DFT results

GGA-PBEsol run on SrTa2S6 (P-31m) finished: elastic constant C33 = 35.32 GPa, elastic constant C44 = 16.17 GPa, max. Γ phonon freq. (computed cell) = 384.2 cm^-1, Poisson's ratio (Voigt–Reuss–Hill average) = 0.363, longitudinal wave speed cL in a polycrystal = 3.545 km/s, transverse sound velocity vt of the polycrystalline aggregate = 1.646 km/s
GGA-PBEsol run on CaLaNS (R3m) finished: elastic constant C33 = 145.0 GPa, elastic constant C44 = 47.82 GPa, Poisson's ratio (Voigt–Reuss–Hill average) = 0.298, longitudinal wave speed cL in a polycrystal = 5.485 km/s, transverse sound velocity vt of the polycrystalline aggregate = 2.944 km/s, Debye temperature derived from elastic moduli = 359.9 K
rVV10 run on Ta2Sn2S7Se (P3m1) finished: elastic constant C33 = 42.08 GPa, elastic constant C44 = 11.19 GPa, Poisson's ratio (Voigt–Reuss–Hill average) = 0.256
GGA-PBEsol run on BaLaZn2Si2 (P-3m1) finished: elastic constant C33 = 96.48 GPa, elastic constant C44 = 38.72 GPa, ħω_p (directional average) = 2.781 eV, intraband plasma frequency ωp (E ∥ ab) = 3.192 eV, intraband plasma frequency ωp (E ∥ c) = 1.683 eV, directionally averaged resistivity–mean free path product = 21.33 10⁻¹⁶ Ω m²
GGA-PBEsol run on TiOs (R-3m) finished: elastic constant C33 = 439.6 GPa, elastic constant C44 = 155.5 GPa, Poisson's ratio (Voigt–Reuss–Hill average) = 0.276, longitudinal wave speed cL in a polycrystal = 5.780 km/s, transverse sound velocity vt of the polycrystalline aggregate = 3.217 km/s, Debye temperature derived from elastic moduli = 439.1 K
GGA-PBEsol run on CsAgPtF6 (P312) finished: elastic constant C33 = 21.77 GPa, elastic constant C44 = 9.23 GPa, Poisson's ratio (Voigt–Reuss–Hill average) = 0.366, longitudinal wave speed cL in a polycrystal = 2.528 km/s, transverse sound velocity vt of the polycrystalline aggregate = 1.161 km/s, Debye temperature derived from elastic moduli = 141.3 K
GGA-PBEsol run on BaCaZn2Ag2 (P-3m1) finished: elastic constant C33 = 47.88 GPa, elastic constant C44 = 12.02 GPa, ħω_p (directional average) = 4.426 eV, intraband plasma frequency ωp (E ∥ ab) = 5.076 eV, directionally averaged resistivity–mean free path product = 15.44 10⁻¹⁶ Ω m², basal-plane ρλ = 12.36 10⁻¹⁶ Ω m²
GGA-PBEsol run on Mo2Ru3Ni (P3m1) finished: elastic constant C33 = 524.9 GPa, elastic constant C44 = 125.4 GPa, Poisson's ratio (Voigt–Reuss–Hill average) = 0.317, longitudinal wave speed cL in a polycrystal = 6.354 km/s, transverse sound velocity vt of the polycrystalline aggregate = 3.291 km/s, Debye temperature derived from elastic moduli = 459.6 K
GGA-PBEsol run on LaFeIrSi2 (I-4m2) finished: elastic constant C33 = 194.8 GPa, elastic constant C44 = 101.1 GPa, Poisson's ratio (Voigt–Reuss–Hill average) = 0.243, longitudinal wave speed cL in a polycrystal = 5.468 km/s, transverse sound velocity vt of the polycrystalline aggregate = 3.185 km/s, Debye temperature derived from elastic moduli = 412.6 K
HSE run on RuIrNi2Si8 (P4/mmm) finished: elastic constant C33 = 234.9 GPa, elastic constant C44 = 86.10 GPa, Poisson's ratio (Voigt–Reuss–Hill average) = 0.379, longitudinal wave speed cL in a polycrystal = 6.170 km/s, transverse sound velocity vt of the polycrystalline aggregate = 2.720 km/s, Debye temperature derived from elastic moduli = 380.1 K
GGA-PBEsol run on SrMg2F6 (P-31m) finished: elastic constant C33 = 89.46 GPa, elastic constant C44 = 42.96 GPa, Poisson's ratio (Voigt–Reuss–Hill average) = 0.303, longitudinal wave speed cL in a polycrystal = 5.842 km/s, transverse sound velocity vt of the polycrystalline aggregate = 3.105 km/s, Debye temperature derived from elastic moduli = 432.7 K
GGA-PBEsol run on BaRh2Cd (R-3m) finished: elastic constant C33 = 95.86 GPa, elastic constant C44 = 9.85 GPa, Poisson's ratio (Voigt–Reuss–Hill average) = 0.331
GGA-PBEsol run on Zr2PdIrCu2In2 (P-4m2) finished: elastic constant C33 = 177.9 GPa, elastic constant C44 = 64.21 GPa, Poisson's ratio (Voigt–Reuss–Hill average) = 0.382, longitudinal wave speed cL in a polycrystal = 4.478 km/s, transverse sound velocity vt of the polycrystalline aggregate = 1.956 km/s, Debye temperature derived from elastic moduli = 257.3 K
GGA-PBEsol run on Ba3GaO5 (I4/mcm) finished: elastic constant C33 = 132.2 GPa, elastic constant C44 = 41.32 GPa, max. Γ phonon freq. (computed cell) = 626.3 cm^-1, Poisson's ratio (Voigt–Reuss–Hill average) = 0.309, longitudinal wave speed cL in a polycrystal = 4.404 km/s, transverse sound velocity vt of the polycrystalline aggregate = 2.316 km/s
GGA-PBEsol run on ZrPd2In (P6_3/mmc) finished: elastic constant C33 = 241.9 GPa, elastic constant C44 = 31.17 GPa, Poisson's ratio (Voigt–Reuss–Hill average) = 0.362, longitudinal wave speed cL in a polycrystal = 4.725 km/s, transverse sound velocity vt of the polycrystalline aggregate = 2.198 km/s, Debye temperature derived from elastic moduli = 280.3 K; vs observed: ZrPd2In (Heusler, Fm-3m): Debye temperature = 236 K (ceramic, calorimetric, specific heat)
HSE run on Ni8Al3B (P422) finished: elastic constant C33 = 220.7 GPa, elastic constant C44 = 33.03 GPa, Poisson's ratio (Voigt–Reuss–Hill average) = 0.372, longitudinal wave speed cL in a polycrystal = 5.655 km/s, transverse sound velocity vt of the polycrystalline aggregate = 2.556 km/s, Debye temperature derived from elastic moduli = 384.7 K
GGA-PBEsol run on ZrMoN (P4/nmm) finished: elastic constant C33 = 480.1 GPa, elastic constant C44 = 114.5 GPa, Poisson's ratio (Voigt–Reuss–Hill average) = 0.268, longitudinal wave speed cL in a polycrystal = 7.338 km/s, transverse sound velocity vt of the polycrystalline aggregate = 4.130 km/s, Debye temperature derived from elastic moduli = 579.2 K
HSE run on LaFeCoP2 (I-4m2) finished: elastic constant C33 = 169.0 GPa, elastic constant C44 = 95.68 GPa, Poisson's ratio (Voigt–Reuss–Hill average) = 0.218, longitudinal wave speed cL in a polycrystal = 6.330 km/s, transverse sound velocity vt of the polycrystalline aggregate = 3.801 km/s, Debye temperature derived from elastic moduli = 503.5 K
GGA-PBEsol run on Mg3Ir2RhGa3 (P-62m) finished: elastic constant C33 = 174.4 GPa, elastic constant C44 = 55.16 GPa, Poisson's ratio (Voigt–Reuss–Hill average) = 0.312, longitudinal wave speed cL in a polycrystal = 4.763 km/s, transverse sound velocity vt of the polycrystalline aggregate = 2.491 km/s, Debye temperature derived from elastic moduli = 334.0 K
GGA-PBEsol run on W5MoSi2 (P-4m2) finished: elastic constant C33 = 547.6 GPa, elastic constant C44 = 124.9 GPa, Poisson's ratio (Voigt–Reuss–Hill average) = 0.283, longitudinal wave speed cL in a polycrystal = 5.673 km/s, transverse sound velocity vt of the polycrystalline aggregate = 3.119 km/s, Debye temperature derived from elastic moduli = 423.1 K
HSE run on ordered BaAl2Si1.5Ge0.5 (P-4m2) finished: elastic constant C33 = 123.8 GPa, elastic constant C44 = 46.91 GPa, Poisson's ratio (Voigt–Reuss–Hill average) = 0.272, longitudinal wave speed cL in a polycrystal = 5.130 km/s, transverse sound velocity vt of the polycrystalline aggregate = 2.872 km/s, Debye temperature derived from elastic moduli = 339.3 K
HSE run on Sc3Te2Se (P-3m1) finished: elastic constant C33 = 105.3 GPa, elastic constant C44 = 54.06 GPa, Poisson's ratio (Voigt–Reuss–Hill average) = 0.291, longitudinal wave speed cL in a polycrystal = 4.669 km/s, transverse sound velocity vt of the polycrystalline aggregate = 2.535 km/s, Debye temperature derived from elastic moduli = 294.3 K
GAM run on AgCuAl2Te4 (I-42m) finished: elastic constant C33 = 52.12 GPa, elastic constant C44 = 23.12 GPa, Poisson's ratio (Voigt–Reuss–Hill average) = 0.286, longitudinal wave speed cL in a polycrystal = 3.548 km/s, transverse sound velocity vt of the polycrystalline aggregate = 1.942 km/s, Debye temperature derived from elastic moduli = 204.4 K
GGA-PBEsol run on Zr2Nb2Pd (I4/mmm) finished: elastic constant C33 = 214.2 GPa, elastic constant C44 = 42.94 GPa, ħω_p (directional average) = 4.712 eV, intraband plasma frequency ωp (E ∥ ab) = 5.049 eV, intraband plasma frequency ωp (E ∥ c) = 3.952 eV, directionally averaged resistivity–mean free path product = 9.823 10⁻¹⁶ Ω m²
GGA-PBEsol run on CaNi4SiP2 (P4/mmm) finished: elastic constant C33 = 251.2 GPa, elastic constant C44 = 82.74 GPa, Poisson's ratio (Voigt–Reuss–Hill average) = 0.310, longitudinal wave speed cL in a polycrystal = 6.417 km/s, transverse sound velocity vt of the polycrystalline aggregate = 3.365 km/s, Debye temperature derived from elastic moduli = 474.7 K
GGA-PBEsol run on BaCa2Br6 (P-31m) finished: elastic constant C33 = 22.84 GPa, elastic constant C44 = 10.58 GPa, Poisson's ratio (Voigt–Reuss–Hill average) = 0.350, longitudinal wave speed cL in a polycrystal = 2.919 km/s, transverse sound velocity vt of the polycrystalline aggregate = 1.401 km/s, Debye temperature derived from elastic moduli = 142.6 K
WC run on ordered Sc0.25Ga0.25Al0.5N (P-42m) finished: elastic constant C33 = 248.2 GPa, elastic constant C44 = 108.3 GPa, Poisson's ratio (Voigt–Reuss–Hill average) = 0.318, longitudinal wave speed cL in a polycrystal = 8.466 km/s, transverse sound velocity vt of the polycrystalline aggregate = 4.370 km/s, Debye temperature derived from elastic moduli = 641.2 K
CAM-B3LYP run on BaSr2ZnSi2O8 (P-3m1) finished: elastic constant C33 = 258.8 GPa, elastic constant C44 = 46.62 GPa, Poisson's ratio (Voigt–Reuss–Hill average) = 0.297, longitudinal wave speed cL in a polycrystal = 6.035 km/s, transverse sound velocity vt of the polycrystalline aggregate = 3.240 km/s, Debye temperature derived from elastic moduli = 454.8 K
GGA-PBEsol run on LuAgOSe (P4/nmm) finished: elastic constant C33 = 117.9 GPa, elastic constant C44 = 26.68 GPa, Poisson's ratio (Voigt–Reuss–Hill average) = 0.312, longitudinal wave speed cL in a polycrystal = 3.938 km/s, transverse sound velocity vt of the polycrystalline aggregate = 2.059 km/s, Debye temperature derived from elastic moduli = 265.9 K
GGA-PBEsol run on BiAlF6 (R-3) finished: elastic constant C33 = 58.83 GPa, elastic constant C44 = 37.02 GPa, Poisson's ratio (Voigt–Reuss–Hill average) = -0.024, longitudinal wave speed cL in a polycrystal = 2.928 km/s, transverse sound velocity vt of the polycrystalline aggregate = 2.095 km/s, Debye temperature derived from elastic moduli = 276.0 K
DFT-LDA run on CdBe2S3 (I-4m2) finished: elastic constant C33 = 145.5 GPa, elastic constant C44 = 49.83 GPa, Poisson's ratio (Voigt–Reuss–Hill average) = 0.296, longitudinal wave speed cL in a polycrystal = 6.210 km/s, transverse sound velocity vt of the polycrystalline aggregate = 3.340 km/s, Debye temperature derived from elastic moduli = 433.9 K
GGA-PBEsol run on TaRhP (P-62m) finished: elastic constant C33 = 365.0 GPa, elastic constant C44 = 131.2 GPa, Poisson's ratio (Voigt–Reuss–Hill average) = 0.305, longitudinal wave speed cL in a polycrystal = 5.740 km/s, transverse sound velocity vt of the polycrystalline aggregate = 3.042 km/s, Debye temperature derived from elastic moduli = 420.0 K